## rhombohedral InBiSe3 (space group R3m)
rev-vdW-DF2 results
calculated difference between the minimum direct gap and the fundamental band gap of the freestanding monolayer: 0.34 eV
ionisation energy of a free-standing layer: 6.11 eV
vacuum level difference across the freestanding monolayer: 0.35 eV
calculated band gap shift of the free-standing single layer relative to the bulk: 0.43 eV
net magnetic moment per unit area of a freestanding monolayer: 0 μB per nm²

## tetragonal Sn2Co (space group I4/mcm), face: (1 1 0)
r2SCAN meta-GGA results
E_surf of the energetically most favourable (110) termination: 0.59 J/m²

## hexagonal Bi2Sr3Na3P (space group P-62m)
DD-r²SCANH with spin-orbit coupling results
Eg^dir − Eg (DD-r2SCANH): 0.00 eV

## monoclinic In3Se2S2 (space group C2/m), (10-1) slab
r2SCAN meta-GGA results
surface energy: 0.26 J/m²

## orthorhombic AuBiO2 (space group Cmcm), (010) slab
r2SCAN meta-GGA results
adsorption energy (E_ads) of H2O: -0.50 eV

## monoclinic CdCu2GeTe2S2 (space group C2)
r2SCAN meta-GGA results
volume: 23.9 A^3/atom

## tetragonal Mg8Ca (space group I4/mmm)
r2SCAN meta-GGA results
K0: 35 GPa

## orthorhombic HfC2N4 (space group Pbcn)
r²SCAN+rVV10 results
formation enthalpy: -0.64 eV atom⁻¹

## cubic ReCrV2 (space group Fm-3m), (211) slab
r2SCAN meta-GGA results
work function: 4.06 eV

## cubic FeMn2Si (space group F-43m)
r2SCAN meta-GGA results
volume: 11.3 A^3/atom

## Ac4Ir2Cl (space group R-3m), (0001) surface
RPBE results
remark: on (0001), next to Ac and Ir
DFT-RPBE N2 dissociation barrier starting from the gas-phase molecule: 2.02 eV
RPBE energy of N2 fragments coadsorbed on neighboring sites: 0.61 eV
RPBE transition-state energy for N2 dissociation: 2.022 eV

## tetragonal PdRb2F5 (space group P4/mmm)
r²SCAN+rVV10 results
formation enthalpy: -2.38 eV atom⁻¹

## monoclinic HfYF7 (space group P21)
r2SCAN meta-GGA results
volume: 15.4 A^3/atom

## orthorhombic AlCo5Mn6 (space group Cmmm)
r2SCAN meta-GGA results
calculated electronic band gap: 0.00 eV

## kesterite Ag2ZnGeS4 (space group I-4)
r²SCAN+rVV10 results
density: 4.73 g cm⁻³
E_compound − E_competing phases: -10 meV atom⁻¹
atomisation energy per atom: 3.52 eV atom⁻¹
observed: Ag2ZnGeS4 (tetragonal): density 4.6799 g/cm³ (calculated from X-ray cell)

## monoclinic Au5Ag6 (space group C2/m)
r²SCAN+rVV10 results
density: 13.91 g cm⁻³
E_compound − E_competing phases: 70 meV atom⁻¹
atomisation energy per atom: 3.47 eV atom⁻¹
DOS at the Fermi level: 0.26 per eV per atom

## TmAuGa2 (space group Cmcm), (021) surface
r2SCAN meta-GGA results
surface energy: 1.14 J/m²

## rhombohedral Ir2La3 (space group R-3), (10-10) slab
r2SCAN meta-GGA results
work function: 2.79 eV

## orthorhombic Zr5Ge2Sb2 (space group Cmce)
r²SCAN+rVV10 results
density: 7.36 g cm⁻³
atomisation energy per atom: 5.77 eV atom⁻¹
DOS at the Fermi level: 0.382 per eV per atom

## hexagonal CdTe (space group P63mc), Be in an interstitial position
r²SCAN, against HSE06's band edges results
depth of the donor charge transition level from the CBM: 0.15 eV
ionization energy of the deepest defect level, measured from the nearer band edge: 0.15 eV

## cubic CdNiSm4 (space group F-43m)
r2SCAN meta-GGA results
volume: 26.8 A^3/atom

## cubic GeSi7 (space group P-43m), Fe in an interstitial position
r²SCAN, against HSE06's band edges results
depth of the donor charge transition level from the CBM: 0.57 eV
ionization energy of the deepest defect level, measured from the nearer band edge: 0.40 eV

## double perovskite RhMgLa2O6
r2SCAN meta-GGA results
volume: 12.3 A^3/atom
observed: volume 12.37 Å³/atom (diffraction)

## trigonal ScAgSe2 (space group P-3m1), temperature: 300
Boltzmann equation in PET-MAD, on a structure that the potential relaxed and DFT didn't results
MLIP-BTE fraction of phonon thermal conductivity arising from intermode tunneling at 300 K: 15.22 %
relative contribution of four-phonon processes to the scattering of heat-carrying modes at 300 K, from the Boltzmann transport equation with a machine-learned potential: 25.0 %
MLIP-BTE mean free path Λ50 at 50% thermal conductivity accumulation at 300 K: 1.9 nm
BTE-calculated a-axis lattice thermal conductivity κL at T = 300 K using a machine learning potential (MLP): 1.32 W/(m K)
κph,b (300 K, MLIP + BTE): 1.32 W/(m K)
phonon thermal conductivity along the c axis at 300 K from the BTE with an ML potential: 0.67 W/(m K)